| Crystal | Space group | System | Functional | Remark | WF [eV] | observed |
|---|---|---|---|---|---|---|
| Hf4ZrC5 | C2/m | (100) surface, 14.1 Å film | PBEsol | - | 3.83 | - |
| B2FeNi (100) | Pmn21 | 9.2 Å slab | PBE | doubtful | 5.20 | - |
| As2GaIn2N (100) | I-4m2 | 8.0 Å slab | PBE+D3(BJ) | - | 4.54 | - |
| C | R-3m | 2D form, 2 layers thick | rev-vdW-DF2 | doubtful | 4.43 | C (graphene, P63/mmc): work function 4.6 eV (monolayer) |
| CdI2-type Te2V | - | 2D form, 1-layer slab | PBE | - | 4.47 | Te2V (P-3m1): work function 4.7 eV (film, 1 layer, (001) face, 300 K, synchrotron photoemission) |
| Te2W | Pmn21 | 2D form, 1-layer slab | PBE | - | 4.25 | Te2W (Pmn21): work function 4.9 eV ((001) face, laser ARPES) |
| As2CaCo2 | - | (101) thin film, ca. 11 Å thick, in the ordered crystal's own setting, outermost As sites occupied by Ge | PBEsol | - | 4.46 | - |
| Na3Bi | Fm-3m | (110) surface, 13.4 Å film | PBEsol+D3(BJ) | - | 3.52 | - |